DFT results

CaSi, (100) surface slab, around 11 angstroms thick, outermost calcium swapped out for barium; PBEsol; DOS within ~0.2 eV of EF 0.714 states/eV per atom
PbSiC2(11-20) slab (P6_3mc, no. 186), 3.4 Å thin film; PBE; electron affinity (EA) 4.22 eV
3R-WS2 (R3m), sheet, 2 layers; PBE+D3(BJ); cleavage energy Ecl 0.57 J/m²
alpha-Ge; PET-OMat-S (machine-learned potential); VRH shear modulus G 41.99 GPa; isotropic Young's modulus in the Voigt–Reuss–Hill (VRH) scheme 100.6 GPa; c11 95.89 GPa; c12 35.36 GPa; c44 52.29 GPa; ν (Hill average) 0.198; vs observed: shear modulus = 56.46 GPa, Young's modulus = 130.3 GPa (cubic, 298 K), C11 = 129.2 GPa (single crystal, 293 K, ultrasonic), C12 = 49.23 GPa, C44 = 67.7 GPa (diamond structure, 298 K), Poisson's ratio = 0.207 (isotropic average of measured elastic constants)
ordered Mg0.5Cd0.5Te (R3m, no. 160), substitutional gold impurity at the magnesium site, +0.75% equibiaxial strain in (0001) ∥ cubic {111}, replacing 1 in every 7; PBEsol; a-axis length 4.613 angstrom; c-axis length 22.05 angstrom; mean dopant–neighbour distance over the 4 closest atoms 2.719 angstrom; relative variation of the volume per atom -0.659 %
ordered Hf0.5Zr0.5Fe2 (P-6m2, no. 187); PBEsol; DOS within ~0.4 eV of EF 0.994 states/eV per atom; degree of spin polarisation around EF -7.92 %; maximum local spin moment 1.676 μB
CoNiSi2(001) slab (P2_1, no. 4), 8.8 Å thin film; PBEsol; average nearest-neighbor distance ⟨dNN⟩ 2.296 angstrom; slab thickness between the outermost nuclei 7.387 angstrom; minimum interatomic distance 2.267 angstrom
beta-LiAl(110) slab, 11.2 Å thin film; PBE; work function Φ 4.03 eV
sinoite (Si2N2O), neutral silicon vacancy, 30-atom supercell; LAK; cell spin magnetic moment 4 μB; maximum local spin moment 0.649 μB
brucite H2MgO2, two-dimensional structure, 2-layer-thick film; HSE06@PBE; VBM depth below vacuum 5.86 eV
AlPO4(001) slab (P2_1, no. 4), 13.5 Å thin film; PBE+D3; electron affinity (EA) 3.32 eV
Hf2CN (P4/mmm); PBE; S-wave velocity of the polycrystalline material 3.801 km s⁻¹; Debye temperature from elastic constants 543.2 K
quartz-type GeO2; HSE06; calculated widest DOS gap near the Fermi level EF 5.092 eV; calculated HOMO-LUMO energy gap ΔEHL 5.092 eV; vs observed: band gap = 6.6 eV (hexagonal, quartz type)
Sc2BiFeO6 (R3, no. 146), neutral bismuth on the scandium site (site 1 of 2), pure-element reservoirs, 40-atom supercell; SCAN (remark: doubtful: it includes the strain energy of another functional's geometry); defect formation enthalpy ΔHf 7.37 eV
PbMnCl2I2 (P2/m); LDA (VWN)+U; net magnetic moment μ 0.83 μB per atom
Ru (Fm-3m), (110) surface, 9.4 Å film; PBEsol (remark: doubtful: it includes the strain energy of another functional's geometry); surface energy 3.26 J/m²
α-Sn (Fd-3m), (111) surface, 3.8 Å film, hydrogen-capped; PBEsol; surface formation energy with respect to the bulk and H2 molecules 0.357 J/m²
2H-LiNbS2(10-10) slab, 5.8 Å thin film; PBE; VBM depth below vacuum 4.56 eV
Hf4AgZnAlGa5 (P-1, no. 2); PET-OMAD-S (machine-learned potential); formation enthalpy -0.40 eV per atom
In2PAs (P-4m2), neutral As-on-P antisite, 32-atom cell; PBEsol; average outward movement of the atoms coordinating the defect site 0.065 angstrom; displacement d_max of the most displaced host atom 0.065 angstrom
SrAg4AsSb (R3m, no. 160), neutral arsenic on the antimony site, pure-element reservoirs, 28-atom supercell; PBEsol; defect formation enthalpy ΔHf -0.09 eV
Bi2SeTe2 (R3m, no. 160), two-dimensional structure, 2-layer-thick film; HSE06 (remark: doubtful); VBM depth below vacuum 5.96 eV
WSTe (P6_3mc, no. 186), two-dimensional structure, 2-layer-thick film; LDA; calculated direct band gap 0.597 eV
Sc4AlInN6 (Cm, no. 8); PBE; reciprocal of the direction-averaged inverse hole effective mass 0.455 mₑ; Sc2AlN3–Sc2InN3 mixing energy (C2/m endmembers as reference) 5.638 meV atom⁻¹